Calculated properties

[rev-vdW-DF2] InNaRb2Br4 (P2/m) (remark: doubtful): hole mass (harmonic mean over directions) = 1.399 m_e
[PET-OMat-S (machine-learned potential)] RhLuH6 (R-3m): volume = 7.9 Å³ per atom
[r2SCAN+D3(BJ)] NaKCsSb (P-3m1) (remark: doubtful: it includes the strain energy of another functional's geometry): formation energy = -0.58 eV per atom
[HSE12] VScO2Cl2 (Pmm2): calculated band gap = 3.37 eV
[SCAN+rVV10] MoYN3 (Ama2): formation energy = -1.16 eV per atom
[r2SCAN] AlNi2AgO4 (I-42m), -1.2% biaxial strain parallel to (110): lattice constant a = 4.962 Å, lattice constant c = 7.704 Å, density = 5.546 g/cm³, mean distance to the nearest neighbour = 1.888 Å, shortest distance from Ag to its first shell of neighbours = 2.334 Å, longest distance from Ag to its first shell of neighbours = 2.380 Å
[PBEsol] Sr2Ca3Bi2O2 (P-4m2): hole mass (harmonic mean over directions) = 0.179 m_e, shear modulus (Hill average) = 28.24 GPa, Young's modulus (Hill average) = 71.35 GPa, highest zone-centre vibration of the computed cell = 418.6 cm⁻¹, energy of mixing from Sr5Bi2O2 and Ca5Bi2O2 in the P4/mmm structure = 10.40 meV/atom, Poisson's ratio (Hill average) = 0.263
[PET-OMat-S (machine-learned potential)] ZnSc2C (P6_3/mmc): volume = 17.4 Å³ per atom
[r2SCAN] Mg2HgZnTe4 (Pmm2), +1.6% biaxial strain in the (100) plane (remark: doubtful): mean electronic relative permittivity = 7.102, long-wavelength refractive index (mean over directions) = 2.665
[r2SCAN+SOC] Ta2Ti (I4/mmm): resistivity times mean free path, ρλ (in the basal plane) = 4.747 10⁻¹⁶ Ω m², resistivity times mean free path, ρλ (along c) = 7.524 10⁻¹⁶ Ω m²
[r2SCAN0] Sn2Au4Se3STe2 (P1), with the lattice vectors of Ag4Sn2Se3STe2: calculated smallest direct gap = 2.436 eV
[MACE-MPA-0 (machine-learned potential)] Au2InSb (Pm), +0.75% uniaxial strain parallel to [010]: lowest optical phonon at the zone centre (negative if imaginary) = 31.99 cm⁻¹
[r2SCAN] ScGaAl2N4 (Cmmm), at 4 GPa: lattice constant a = 5.925 Å, lattice constant b = 8.383 Å, lattice constant c = 2.986 Å, density = 5.031 g/cm³, mean distance to the nearest neighbour = 2.078 Å, shortest distance from Ga to its first shell of neighbours = 2.051 Å
[MACE-MPA-0 (machine-learned potential)] Zn3Mg2SSe4 (Cm): shear modulus (Hill average) = 22.22 GPa, Young's modulus (Hill average) = 58.53 GPa, Poisson's ratio (Hill average) = 0.317, longitudinal speed of sound in a polycrystal = 4.525 km/s, transverse speed of sound in a polycrystal = 2.344 km/s, elastic Debye temperature = 269.6 K
[HSE06] B2 iron monosilicide, +3% biaxial strain in (001), no Poisson relaxation (remark: without LO-TO splitting): highest zone-center phonon = 276 cm⁻¹; vs measured: unstrained FeSi (cubic B20, P213): highest zone-centre phonon 454 cm⁻¹ (single crystal, 4 K, far-infrared reflectivity)
[AM05] Al3NiAg2Ti2Hf (Amm2): density of states within about 0.2 eV of the Fermi level = 0.681 states/eV per atom
[GLLB-SC] Cs2GeF6 (Fm-3m) (remark: doubtful): hole mass (harmonic mean over directions) = 3.887 m_e
[GW (G0W0@HSE06)] Ga3Al2AsSb4 (Imm2), +1.5% uniaxial strain along [010], other dimensions held: calculated smallest direct gap = 1.117 eV
[HSE06] CdScRbF6 (P312) (remark: without LO-TO splitting): highest zone-center phonon = 481 cm⁻¹
[r2SCAN] AlBiCaO4 (C2/m): mean electronic relative permittivity = 3.465, long-wavelength refractive index (mean over directions) = 1.861
[HSEsol] W2IrCo (P4/mmm) (remark: without LO-TO splitting): highest zone-center phonon = 272 cm⁻¹
[r2SCAN] gallium(III) phosphide (GaP) (Cmc2_1): lattice constant a = 3.841 Å, lattice constant b = 6.653 Å, lattice constant c = 6.335 Å, density = 4.131 g/cm³, mean distance to the nearest neighbour = 2.357 Å, mean distance from P to its 4 nearest neighbours = 2.360 Å; vs measured: GaP (cubic -43m, F-43m): density 4130 kg/m³, or 4.13 g/cm³
[MACE-MPA-0 (machine-learned potential)] CaWO4 (I41/a), -1% uniaxial strain along [001]: energy relative to the unstrained cell = 0.366 meV/atom, uniaxial stress, positive in tension = -0.853 GPa
[SOGGA] Sc2SbSe (R-3m): density of states within about 0.2 eV of the Fermi level = 0.471 states/eV per atom, mean Fermi velocity = 4.949 10⁵ m/s, Drude plasma energy (mean over directions) = 4.107 eV, Drude plasma energy (in the basal plane) = 4.340 eV, Drude plasma energy (along c) = 3.598 eV, resistivity times mean free path, ρλ (mean over directions) = 16.43 10⁻¹⁶ Ω m²
[PBEsol] GaZnNiLa (R3m): elastic Debye temperature = 246.2 K
[PBEsol] AlRhRu4Mo2 (R-3m): lowest optical phonon at the zone centre (negative if imaginary) = 103.9 cm⁻¹
[B1WC] K2Cs2SSe (P4mm): calculated smallest direct gap = 2.714 eV, median energy of the optical transitions = 6.202 eV
[r2SCAN+SOC] AuMoNb2 (Fm-3m): volume = 17.3 Å³ per atom
[r2SCAN] CdRhNiTl (F-43m): lowest optical phonon at the zone centre (negative if imaginary) = 108.2 cm⁻¹
[MACE-MPA-0 (machine-learned potential)] AgPd2Sr2 (Immm), under +0.75% shear between [010] and [100]: lowest optical phonon at the zone centre (negative if imaginary) = 64.56 cm⁻¹
[r2SCAN+D3(BJ)] Ga4Te3Se (P3m1), under 1.5 GPa (remark: without LO-TO splitting): highest zone-center phonon = 301 cm⁻¹
[r2SCAN] monoclinic aluminium niobate, -2% biaxial strain parallel to (001) (remark: without LO-TO splitting): highest zone-center phonon = 941 cm⁻¹